First-principles data

Compound  Symmetry  Functional  Remark  E$_{f}$ [eV/atom]  lab value
tetragonal ordered Sr$_{0.5}$Ca$_{0.5}$Si$_{2}$  I$\bar{4}$m2, no. 119  r2SCAN+SOC  -  -0.40  -
rhombohedral SrMnF$_{6}$ (strontium manganese fluoride)  R$\bar{3}$m, no. 166  r2SCAN+rVV10  -  -3.39  -
rhombohedral Zr$_{6}$AlO (zirconium aluminum oxide)  R$\bar{3}$, no. 148  mBEEF  -  -0.81  -
orthorhombic ordered Sn$_{0.25}$Ge$_{0.125}$Si$_{0.625}$  Pmm2, no. 25  DFT-HSE06  -  0.10  -
Cs2SnClBr5  I4mm  DFT-PBEsol  -  -1.45  -
monoclinic ordered Hf$_{0.5}$Zr$_{0.5}$Au$_{2}$CuZn$_{2}$  C2/m, no. 12  DFT-r2SCAN  -  -0.30  -
wolframite-type magnesium molybdate  P2/c, no. 13  MS1  doubtful: it includes the strain energy of another functional's geometry  -2.36  MgMoO4 (C2/m): formation enthalpy = -1400 kJ/mol (298 K, Kubaschewski's thermochemical tables)
InGa3Sb2As2  Amm2  DFT-r2SCAN  -  -0.29  -
cubic Ca-La-Ag-Cu compound CaLaAgCu  F$\bar{4}$3m, no. 216  vdW-DF-C09  -  -0.15  -
orthorhombic CaPdO$_{3}$ (calcium palladium oxide)  Cmcm, no. 63  DFT-r2SCAN  -  -1.69  -
Mg3ZnS2Se2  C2  DFT-r2SCAN  -  -1.39  -
zinc-blende manganese mononitride  -  DFT-HSE06  -  0.57  -
Ti3Nb3C4N2  P4mm  DFT-PBEsol  -  -1.06  -
tetragonal GeMg$_{2}$P$_{4}$Pb  I$\bar{4}$, no. 82  DFT-HSE06  -  -0.27  -
tetragonal S$_{3}$Se$_{2}$TeZn$_{6}$  P$\bar{4}$m2, no. 115  PET-OMat-S (machine-learned potential)  -  -0.70  -
Mg6GaAl  P4/mmm  DFT-HSE06  doubtful: it includes the strain energy of another functional's geometry  -0.03  -
In2Sb2SeSTe4  P2/m  r2SCAN+D3(BJ)  -  -0.33  -
Rh2In2Sn  P-3m1  vdW-DF  -  -0.26  -
rhombohedral AsLaOZn  R$\bar{3}$m, no. 166  r2SCAN+D3(BJ)  -  -2.08  -
tetragonal Zr$_{2}$PdSb$_{3}$ (zirconium palladium antimonide)  P$\bar{4}$m2, no. 115  DFT-HSE06  doubtful: it includes the strain energy of another functional's geometry  -0.74  -
rhombohedral Pb$_{3}$Se$_{4}$Sn$_{2}$Te  R3m, no. 160  DFT-r2SCAN  -  -0.53  -
monoclinic LuO$_{4}$Sb  C2/c, no. 15  DFT-HSE06  -  -2.39  -
orthorhombic Br$_{4}$Cl$_{4}$CsFr$_{3}$  Amm2, no. 38  PET-MAD-S 1.6 (machine-learned potential)  -  -1.64  -
triclinic As$_{3}$Mg$_{2}$PPbSn  P1, no. 1  optB86b-vdW  -  -0.21  -
tetragonal AlCuMgS$_{4}$Zn  I$\bar{4}$, no. 82  DFT-PBEsol  -  -0.98  -
rhombohedral vanadium diboride (VB$_{2}$)  R$\bar{3}$m, no. 166  DFT-PBEsol  -  -0.68  VB2 (P6/mmm): formation enthalpy = -212 kJ/mol (at 298 K, by solute-solvent drop calorimetry)
cubic LiAlGe (lithium aluminum germanide)  F$\bar{4}$3m, no. 216  DFT-PBEsol  -  -0.30  -
Ti2InC  R3m  DFT-r2SCAN  -  -0.80  -
InGaAl2N3As  Cm  DFT-r2SCAN  -  -0.62  -
monoclinic K$_{2}$CuGaF$_{6}$ (potassium copper gallium fluoride)  C2/m, no. 12  DFT-r2SCAN  -  -2.60  -
trigonal IKO$_{6}$Pt  P312, no. 149  WC  -  -0.81  -
tetragonal Li$_{3}$AgCl$_{4}$ (lithium silver chloride)  I$\bar{4}$2m, no. 121  DFT-PBEsol  -  -1.51  -